Q: What does DFT (PBEsol) give for Ge$_3$SeTe$_2$ [C2/c, #15]?
A: The atomic volume is 24.3 Å³ per atom.

Task: estimate the r2SCAN+SOC result for Ta$_4$WRu intermetallic [P4/mmm, #123].
Answer: atomic volume 16.8 Å³ per atom

Task: estimate the vdW-DF3-opt2 result for PtPdAgSb [F-43m].
Answer: atomic volume 17.3 Å³ per atom

Task: estimate the vdW-DF-cx result for SnGe$_7$C$_2$ [I$\bar{4}$m2, #119] (+2% biaxial strain in the (100) plane).
Answer: atomic volume 19.9 Å³ per atom

Task: estimate the DFT (LDA) result for LaAuCu4 [F-43m].
Answer: atomic volume 14.8 Å³ per atom

Task: estimate the DFT (r2SCAN) result for Pd$_2$SSe [P$\bar{4}$m2, #115].
Answer: atomic volume 20.3 Å³ per atom

Task: estimate the DFT (LDA) result for SiSe$_2$ [P2$_1$/c, #14].
Answer: atomic volume 25.1 Å³ per atom
In the lab, SiSe2 (Ibam) shows a volume of 28.28 Å³/atom (diffraction).

Task: estimate the GFN1-xTB (tight binding) result for Si-III (-1% biaxial strain in the (111) plane).
Answer: atomic volume 19.9 Å³ per atom
Measurements on unstrained Si (Ia-3) find a volume of 18.26 Å³/atom (diffraction).

Q: What does PET-OMat-S (machine-learned potential) give for the barium strontium tantalum oxide Ba$_3$SrTa$_2$O$_9$ [P$\bar{3}$m1, #164] (-1.2% biaxial strain in the (10-10) plane)?
A: The atomic volume is 15.8 Å³ per atom.
In experiments on unstrained Ba3SrTa2O9 (P63/mmc), the volume is 16.34 Å³/atom (diffraction).

Q: What does DFT (PBEsol) give for PtRh intermetallic [R$\bar{3}$m, #166]?
A: The atomic volume is 14.3 Å³ per atom.

Q: What does r2SCAN+rVV10 give for B2PN [Amm2]?
A: The atomic volume is 12.4 Å³ per atom.

Q: What does HISS+SOC give for W$_2$Mo$_2$Si$_7$Ge [I4mm, #107] (at 1.5 GPa)?
A: The atomic volume is 13.2 Å³ per atom.

Q: What does PET-OMat-S (machine-learned potential) give for MgZnSe2 [P-4m2]?
A: The atomic volume is 25.3 Å³ per atom.

Task: estimate the SCAN+rVV10 result for Sr2RuBO6 [Fm-3m] (remark: not the ground state).
Answer: atomic volume 10.3 Å³ per atom

Task: estimate the r2SCAN+SOC result for Ca3MgCu2 [P4/mmm].
Answer: atomic volume 25.1 Å³ per atom

Task: estimate the DFT (PBEsol) result for LaNi$_2$PC [Cmcm, #63].
Answer: atomic volume 13.7 Å³ per atom

Q: What does r2SCAN+SOC give for Ta$_2$WZn intermetallic [P4/mmm, #123]?
A: The atomic volume is 16.4 Å³ per atom.

Q: What does DFT (LDA) give for Rb$_2$Cu$_2$TeSe [Amm2, #38]?
A: The atomic volume is 32.4 Å³ per atom.

Task: estimate the DFT (PBEsol) result for CdLu2SiO6 [R-3].
Answer: atomic volume 11.5 Å³ per atom

Q: What does DFT (r2SCAN) give for MgCd2AsClI2 [Pm]?
A: The atomic volume is 34.8 Å³ per atom.

Task: estimate the DFT (r2SCAN) result for Al$_2$SSe$_2$ [Cc, #9] (+1% biaxial strain in the (010) plane).
Answer: atomic volume 24.7 Å³ per atom

Q: What does vdW-DF2 give for the titanium zinc silicide TiZn$_2$Si [P4/mmm, #123]?
A: The atomic volume is 15.6 Å³ per atom.

Task: estimate the DFT (r2SCAN) result for 2H-AlN (-2.4% biaxial strain in the (11-20) plane).
Answer: atomic volume 10.1 Å³ per atom
In experiments on unstrained AlN (P63mc), the volume is 10.43 Å³/atom (diffraction).

Q: What does DFT (LDA) give for the scandium indium aluminum nitride Sc$_2$InAlN$_4$ [R$\bar{3}$m, #166]?
A: The atomic volume is 10.6 Å³ per atom.

Q: What does SOGGA11 give for the potassium aluminum tin oxide KAlSnO$_4$ [I$\bar{4}$, #82]?
A: The atomic volume is 19.8 Å³ per atom.

Task: estimate the PET-MAD-S 1.6 (machine-learned potential) result for Cs2SnCl4Br2 [I4/mmm].
Answer: atomic volume 33.4 Å³ per atom

Q: What does WC give for RbAuC2 [P4/mmm]?
A: The atomic volume is 25.7 Å³ per atom.

Task: estimate the MACE-MPA-0 (machine-learned potential) result for CaScLi$_2$Ga$_2$ intermetallic [P$\bar{3}$m1, #164].
Answer: atomic volume 21.0 Å³ per atom

Task: estimate the MACE-MPA-0 (machine-learned potential) result for the hafnium sulfide Hf$_2$S [P6$_3$/mmc, #194] (-2.4% biaxial strain in the (10-10) plane).
Answer: atomic volume 19.0 Å³ per atom

Q: What does DFT (PBEsol) give for Cs2TlInBr4 [P2/m]?
A: The atomic volume is 40.3 Å³ per atom.

Task: estimate the HSE06+D3 result for PF$_5$ [P6$_3$/mmc, #194] (at 0.5 GPa).
Answer: atomic volume 13.1 Å³ per atom

Q: What does hybrid DFT (HSE06) give for SrCuSn intermetallic [P4/nmm, #129]?
A: The atomic volume is 26.3 Å³ per atom.